First-principles data

r²SCAN gives F2Mn2OSe2Sr2 (I4/mmm) a conduction-band effective mass of 1.27 m0. r²SCAN predicts that S4ScTa (P2/c) has a high-frequency dielectric constant ε_∞ of 8.88. r²SCAN+rVV10 predicts that alpha-LAH has a calculated E_g^dir of 5.27 eV. an independent-particle absorption spectrum with spin-orbit coupling (r²SCAN, with HSE06's shift) predicts that F8Hg3O2Ta2 (P1) (gap: HSE06, wavelength: 589, thickness: 500) has a calculated SOC-included offset of the absorption edge above E_g of 0.04 eV, a real part of the complex refractive index at 589 nm including spin-orbit effects of 2.62 and an optical birefringence at λ = 589 nm with spin-orbit interaction of 1.860. r²SCAN gives Pd5Se4Te2Tl2 (C2/m) a total magnetic moment per atom of 0.00 μB per atom. Experiment gives AuSr (P21/m) a volume of 29.10 Å³/atom (diffraction). r²SCAN predicts that AuSr (Cmcm) has a volume of 29.5 Å³ per atom. HSE predicts that N2P2Th3 (R-3m) has a calculated E_g^dir of 1.81 eV. GGA-PBEsol gives CsPbClF2 (Amm2) a calculated E_g^dir of 4.21 eV. r²SCAN+rVV10 predicts that F2HKMg (Pmma) has a crystallographic density D_x of 2.73 g/cm^3, an energy above the convex hull of competing phases of 13 meV atom⁻¹ and a cohesive energy of 3.90 eV/atom. r²SCAN gives Ho2Ti2O7 (holmium dititanate) (Fd-3m) a formation energy from the elements of -3.67 eV/atom. r²SCAN predicts that CaLiS4Ta (Pnma) has a formation energy from the elements of -1.57 eV/atom. r²SCAN gives Co2LuSi2 (I4/mmm) an α_sol (flat surface) of 44 %, a Q_LSP (−ε′/ε″) at 633 nm of 0.25, a R(633 nm) of 52 %, a difference in %R between polarizations (λ = 633 nm) of 26 points and a middle principal plasma frequency normalised by the highest of 0.69. Measurements on AgCaP (P-62m) find a volume of 19.93 Å³/atom (diffraction). r²SCAN+rVV10 predicts that AgCaP (P63/mmc) has a volume of 20.5 Å³ per atom. r²SCAN gives B2O5Pb2 (P-1) a high-frequency dielectric constant ε_∞ of 4.04, a frequency of the lowest-lying optic mode at the zone centre of 33 cm^-1 and a highest zone-centre vibrational frequency including the LO shift of 1421 cm^-1. r²SCAN gives GeIrLu2Te (R3m) a crystallographic density D_x of 10.57 g/cm^3, an energy above the convex hull of competing phases of 48 meV atom⁻¹, a cohesive energy of 5.54 eV/atom and a D(E_F) of 0.49 per eV per atom. r²SCAN predicts that Na2Pd (I4/mcm) has a hyperbolic bandwidth of 0.00 eV, a CIELAB chroma of 5, a L* colour parameter of 80, an a* (+ red, − green) of 1, a CIE 1976 colour parameter b* of 5 and a minimum plasma energy over polarizations of 4.02 eV. r²SCAN predicts that F18Si2Tl6Zr (P-31m) has a total magnetic moment per atom of 0.00 μB per atom. r²SCAN gives CuScSn (P63mc) an electrical resistivity due to phonon scattering at 300 K in the direction of highest conductivity, calculated with r²SCAN of 16.59 μΩ·cm, a ρ_max/ρ_min over crystal directions in r2SCAN of 2.92, a ρ_ph(77 K) from Ziman's formula with r2SCAN of 3.09 μΩ·cm, a phonon-limited temperature coefficient of resistivity α (300 K) of 0.366 % per K, a τ_Drude (300 K, r2SCAN) of 58.8 fs and a ħω_p (r²SCAN) of 1.98 eV. r²SCAN predicts that Nb3ReCo2 (P4/mmm) has a total magnetic moment per atom of 0.62 μB per atom. r²SCAN, from the Fermi surface predicts that B6Rh2Ru4Ta3 (P1) has an average unscreened plasma frequency of 1.58 eV. Boltzmann equation in PET-MAD, on a structure that the potential relaxed and DFT didn't gives CrTiO5 (P4/n) (temperature: 300) a wave-like tunneling fraction of κ_L at 300 K from the Boltzmann transport equation with a machine learning potential of 8 %, a four-phonon scattering fraction for heat-carrying phonons at 300 K (BTE, MLIP) of 14 % and a Λ_50 at 300 K (phonon BTE, MLIP) of 10.5 nm. r²SCAN, from the Fermi surface gives Co3Ti (I4/mmm) an average unscreened plasma frequency of 4.67 eV. DFT-LDA gives YIrC (P42/mmc) a total magnetic moment per atom of 0.00 μB per atom. r²SCAN predicts that BFe3P2Ti3 (P-62m) has a total magnetic moment per atom of 0.15 μB per atom. HSE gives C4CaN4Se4Zn (I-4) a calculated E_g^dir of 4.33 eV. r²SCAN gives Ga2O5Si (P-1) a conduction-band effective mass of 0.36 m0. r²SCAN+rVV10 predicts that F2HKZn (P4/mmm) has a volume of 12.3 Å³ per atom. GGA-PBEsol gives HfZr (P-6m2) a bulk resistivity at room temperature of 32.0 μΩ·cm. r²SCAN+rVV10 predicts that BaCu2Se2 (Pnma) has a formation energy from the elements of -1.06 eV/atom. r²SCAN+rVV10 gives Ac2CaTe7 (Cmmm) a minimum plasma energy ħω_p over all directions of 0.31 eV, an ω_p (maximum over directions) of 6.35 eV, a √⟨v_F²⟩ of 15.05 10⁵ m/s, a product of bulk resistivity and electron mean free path of 27.6 10⁻¹⁶ Ω m², a resistivity times electron mean free path along the axis where the product is smallest of 18.4 10⁻¹⁶ Ω m² and a current spin polarization (I_maj − I_min)/(I_maj + I_min) of 0.0 %. Experiment gives ClCuHgS (orthorhombic) a band gap of 1.52 eV (298 K). HSE gives ClCuHgS (Pmc21) a calculated electronic band gap of 1.94 eV. a calculation of effective masses (r²SCAN on HSE06's structure, without spin-orbit coupling) predicts that BaSb2O6 (barium metaantimonate) (P-31m) has a m_h* along the lightest direction of 3.19 m0, a highest hole effective mass in any crystal direction of 5.47 m0, a VB1–VB2 splitting at the VBM of 0.39 eV, a minimum interband spacing to the next-higher band over near-edge electron states of 2.79 eV and a minimum VB1–VB2 splitting over states near the VBM of 0.00 eV.